{"compound": "In3Al3N2Sb4", "space_group": "P3m1, #156", "method": "MACE-MPA-0 (machine-learned potential)", "formation energy [eV per atom]": 0.1}
{"compound": "anti-Ruddlesden-Popper Sr4Sb2O", "space_group": "I4/mmm, #139", "method": "PBE", "formation energy [eV per atom]": -1.6}
{"compound": "Ga5AlP5Sb", "space_group": "P3m1", "method": "PBEsol", "formation energy [eV per atom]": -0.3}
{"compound": "GaLuO3", "space_group": "Cm", "method": "PBE", "remark": "doubtful: the cells may differ in a second way, such as a distortion that only some of them made, so their differences needn't come from the stated change", "formation energy [eV per atom]": -2.7}
{"compound": "SiGe", "space_group": "P3m1, #156", "method": "PBE", "remark": "doubtful: it includes the strain energy of another functional's geometry", "formation energy [eV per atom]": 0.0}
{"compound": "Li2As3", "space_group": "C2/m", "method": "SevenNet-l3i5 (machine-learned potential)", "formation energy [eV per atom]": -0.3}
{"compound": "B2NSb", "space_group": "R3m", "method": "TPSS", "remark": "doubtful: it includes the strain energy of another functional's geometry", "formation energy [eV per atom]": 0.8}
{"compound": "MnFePtNi5", "space_group": "Immm, #71", "method": "PBEsol", "formation energy [eV per atom]": -0.1}
{"compound": "YAlGe", "space_group": "I41md, #109", "method": "PBE", "formation energy [eV per atom]": -0.6}
{"compound": "CsSc2P2", "space_group": "I4/mmm, #139", "method": "SCAN", "remark": "doubtful: it includes the strain energy of another functional's geometry", "formation energy [eV per atom]": -1.1}
{"compound": "VNbC2", "space_group": "P4/mmm, #123", "method": "PBE", "formation energy [eV per atom]": -0.5}
{"compound": "HfO2", "space_group": "P42/nmc, #137", "expt.": "HfO2 (phase not stated): formation enthalpy -271 kcal/mol, or -3.92 eV/atom (298 K)", "method": "WC", "remark": "doubtful: it includes the strain energy of another functional's geometry", "formation energy [eV per atom]": -3.6}
{"compound": "TaC", "space_group": "P-62m", "expt.": "TaC (Fm-3m): formation enthalpy -34 kcal/mol (298 K)", "method": "PBE", "formation energy [eV per atom]": -0.1}
{"compound": "GaInN2", "space_group": "R-3m, #166", "method": "PET-MAD-S 1.6 (machine-learned potential)", "formation energy [eV per atom]": 0.0}
{"compound": "SnHgSeTe", "space_group": "R3m, #160", "method": "LDA", "remark": "doubtful: it includes the strain energy of another functional's geometry", "formation energy [eV per atom]": -0.1}
{"compound": "NaLiSc2Te4", "space_group": "P4/mmm, #123", "method": "AM05", "formation energy [eV per atom]": -1.0}
{"compound": "FePt", "space_group": "R-3m, #166", "expt.": "FePt (P4/mmm): formation enthalpy -46 kJ/mol (high-temperature direct synthesis calorimetry)", "method": "AM05", "remark": "doubtful: it includes the strain energy of another functional's geometry", "formation energy [eV per atom]": -0.1}
{"compound": "Mn3Ga", "space_group": "Pm-3n, #223", "method": "PW91", "remark": "not the ground state; doubtful: it includes the strain energy of another functional's geometry", "formation energy [eV per atom]": 0.0}
{"compound": "Bi3Te2Se", "space_group": "P3m1, #156", "method": "PBEsol+D3", "remark": "doubtful: it includes the strain energy of another functional's geometry", "formation energy [eV per atom]": -0.2}
{"compound": "valentinite (Sb2O3)", "expt.": "formation enthalpy -708.6 kJ/mol (valentinite, 298.15 K)", "method": "SevenNet-0+D3(BJ) (machine-learned potential)", "formation energy [eV per atom]": -1.4}
{"compound": "Ti3Fe5P4", "space_group": "Pm, #6", "method": "PBE", "formation energy [eV per atom]": -0.9}
{"compound": "Mg3ZnSe4", "space_group": "Pm-3m", "method": "PBE", "formation energy [eV per atom]": -1.0}
{"compound": "Al5GaN6", "space_group": "P3m1, #156", "method": "MACE-MPA-0+D3(BJ) (machine-learned potential)", "formation energy [eV per atom]": -1.4}
{"compound": "SnSi5", "space_group": "P3m1, #156", "method": "LDA", "remark": "doubtful: it includes the strain energy of another functional's geometry", "formation energy [eV per atom]": 0.1}